Q: What does r²SCAN give for AgC4PN4F2 [Pbcm]?
A: The energy of formation is -0.08 eV/atom.

Q: What does r²SCAN give for Y2InSn2 [P4/mbm]?
A: The energy of formation is -0.66 eV/atom.

Q: What does r²SCAN give for BaZnGa [C2/m]?
A: The energy of formation is -0.39 eV/atom.

Q: What does r²SCAN+rVV10 give for C10H10ClN3O2S [Cc]?
A: The energy of formation is -0.15 eV/atom.

Task: estimate the r²SCAN result for α-LiAlH4 [P21/c].
Answer: energy of formation -0.20 eV/atom
Experiment gives LiAlH4 (P21/c) a formation enthalpy of -117 kJ/mol (monoclinic, 298.15 K).

Task: estimate the r²SCAN result for Ba2CuZn2P3 [P63/mmc].
Answer: energy of formation -0.83 eV/atom

Q: What does r²SCAN give for B2 titanium nickelide?
A: The energy of formation is -0.33 eV/atom.
When TiNi (Pm-3m) is measured, the formation enthalpy is -62.19 kJ/mol (solution calorimetry in liquid Al).

Q: What does r²SCAN give for La3Mg [Pm-3m]?
A: The energy of formation is -0.04 eV/atom.